First-principles data

| formula | space group | case | theory | work function [eV] | lab value |
|---|---|---|---|---|---|
| Ag | - | (0001) slab, ~7 Å thick, outermost Ag replaced by Pd | DFT (PBE) | 5.34 | - |
| (100)-oriented tetragonal NiAuLi2O4 surface | I-4m2 | 6.5 Å slab | r2SCAN meta-GGA | 4.92 | - |
| (100)-oriented orthorhombic NiIrTi2Si2 surface | Pmn2_1 | 5.6 Å slab | DFT (PBEsol) | 4.58 | - |
| (100)-oriented tetragonal Al3Zr surface | - | 8.0 Å slab | r2SCAN meta-GGA | 4.33 | Al3Zr (phase not stated): work function = 3.31 eV (1400 K, approximate) |
| monoclinic SnTaSe4 | P2/m | atomically thin sheet, 1L | optB88-vdW | 5.68 | - |
| (100)-oriented monoclinic InScN2 surface | C2/m | 9.7 Å slab | DFT (PBEsol) | 4.05 | - |
| (001)-oriented monoclinic WNb surface | P2_1/m | 21.2 Å slab | DFT-LDA | 3.56 | - |
| (111)-oriented bcc Fe surface | - | 8.9 Å slab | PBE+rVV10L | 4.08 | work function = 4.81 eV ((111) face) |